HfZrNiSi2 in C2/m by r2SCAN => volume per atom 15.7 Å³ per atom
SrPtZn2Ga in Imm2 by r2SCAN => volume per atom 19.9 Å³ per atom
monoclinic KGaMo2O8 in C2/c by r2SCAN => volume per atom 16.3 Å³ per atom
tetragonal Ti7Zn in I4/mmm by r2SCAN => volume per atom 16.8 Å³ per atom
orthorhombic Y2Ir5Ga4 in Fmmm by r2SCAN => volume per atom 18.0 Å³ per atom
monoclinic Ti2I3Br3 in Pm by r2SCAN+U+rVV10 => volume per atom 33.3 Å³ per atom
orthorhombic Sc8MnAl2 in Immm by r2SCAN => volume per atom 21.8 Å³ per atom
Fe2Ni8Ge in C2/m by r2SCAN => volume per atom 11.0 Å³ per atom
tetragonal Ca2YAu2 in P4/mbm by r2SCAN => volume per atom 26.4 Å³ per atom
monoclinic SrTi2F10 in C2/c by r2SCAN => volume per atom 12.8 Å³ per atom
tetragonal VFe4Al3 in P4/mmm by r2SCAN => volume per atom 11.9 Å³ per atom
monoclinic TlCu2O2(SeO4)2 in C2/m by r2SCAN => volume per atom 14.9 Å³ per atom
BaSrAsI in R3m by r2SCAN+rVV10 => volume per atom 38.2 Å³ per atom
monoclinic BaTi2F10 in C2/c by r2SCAN => volume per atom 13.7 Å³ per atom
trigonal Cs3Li2PuCl9 in P-3m1 by r2SCAN+rVV10 => volume per atom 28.4 Å³ per atom
rhombohedral ZnCo3O7 in R-3 by r2SCAN+U => volume per atom 10.2 Å³ per atom
La3SnN2 in Pmmn by r2SCAN+rVV10 => volume per atom 24.9 Å³ per atom
tetragonal Zr5BiP2 in I4/mcm by r2SCAN => volume per atom 19.9 Å³ per atom
rhombohedral ScHf2Zn9 in R-3m by r2SCAN => volume per atom 15.8 Å³ per atom
trigonal Cs3Ag2BaBr9 in P-3m1 by r2SCAN+rVV10 => volume per atom 35.8 Å³ per atom
trigonal RbHgRuBr6 in P312 by r2SCAN+rVV10 => volume per atom 34.3 Å³ per atom
orthorhombic C2H3N3O5SZn2 in Pnma by r2SCAN+rVV10 => volume per atom 10.5 Å³ per atom; vs observed: volume = 10.74 Å³/atom (90 K, diffraction)
SrCo3Si2 in P6/mmm by r2SCAN => volume per atom 14.3 Å³ per atom
La2GaGe2 in C2/m by r2SCAN => volume per atom 25.3 Å³ per atom
monoclinic K2ThSe3 in C2/m by r2SCAN+rVV10 => volume per atom 31.8 Å³ per atom
tetragonal BaScCo4P4 in P4/mmm by r2SCAN => volume per atom 15.2 Å³ per atom
tetragonal Sr2CoFeO6 in I4/mmm by r2SCAN+U => volume per atom 11.4 Å³ per atom
triclinic Cd2(PO4)(OH) in P-1 by r2SCAN => volume per atom 13.2 Å³ per atom
orthorhombic Ba(AsF3)(AsF6)2 in P212121 by r2SCAN => volume per atom 15.9 Å³ per atom
K2PbNpS4 in P2/m by r2SCAN+rVV10 => volume per atom 27.2 Å³ per atom
cubic YScAgAl in F-43m by r2SCAN => volume per atom 22.0 Å³ per atom
monoclinic CePr3Pm2N6 in C2/m by r2SCAN => volume per atom 16.9 Å³ per atom